DFT results

V2Mn4GeSi (P4/mmm) (P4/mmm order with 67% unlike pairs) was studied in MACE-MPA-0 (machine-learned potential), where its volume equals 12 Å³ per atom. K4AuCuAsP (Cm) (at 2 GPa) was studied in PET-OMat-S (machine-learned potential), where its volume equals 26 Å³ per atom. Se (R-3m) (at 2 GPa) was studied in r²SCAN+D3(BJ), where its volume equals 24 Å³ per atom. Experimentally, Se (P21/c) at ambient pressure has a volume of 28.47 Å³/atom (173 K, diffraction). Mn2Co3GaS8 (R-3m) was studied in PBEsol (remark: not the ground state), where its volume equals 16 Å³ per atom. Within r2SCAN, Al2SSe2 (I41md) (-3.6% uniaxial strain along [110]) is found to have a volume of 27 Å³ per atom. BaRu2AsP (I4mm) was studied in PBEsol, where its volume equals 20 Å³ per atom. HfSn2S4Se2 (Cm) was studied in r²SCAN+D3(BJ), where its volume equals 24 Å³ per atom. Within PBEsol, Pb3Ge2SSe4 (R3m) is found to have a volume of 25 Å³ per atom. Within PET-OMat-S (machine-learned potential), CoPtNi2Si4 (Pm) (+2% uniaxial strain along [100]) is found to have a volume of 13 Å³ per atom. Within HSE06, Pd3Cu2In2 (R-3m) (-0.5% biaxial strain in the (0001) plane) is found to have a volume of 16 Å³ per atom. Within r2SCAN, Ca2Au5Al2 (P4/mmm) (+0.5% biaxial strain in the (100) plane) is found to have a volume of 20 Å³ per atom. Within r²SCAN+D3(BJ), ZrSe3 (zirconium triselenide) (Cmcm) (-1% biaxial strain in the (010) plane) is found to have a volume of 24 Å³ per atom. Measurements on unstrained ZrSe3 (P21/m) find a volume of 23.89 Å³/atom (diffraction). Mn2Ir (C2/m) (at 3 GPa) was studied in PBEsol, where its volume equals 12 Å³ per atom. Within PET-MAD-S 1.6 (machine-learned potential), Cd3ZnS2Te2 (R3m) is found to have a volume of 28 Å³ per atom. Nb3Pt4 (I4/mmm) was studied in SG4, where its volume equals 16 Å³ per atom. Within rev-vdW-DF2, ε-indium monoselenide (P-6m2) (+1.2% uniaxial strain along [11-20]) is found to have a volume of 30 Å³ per atom.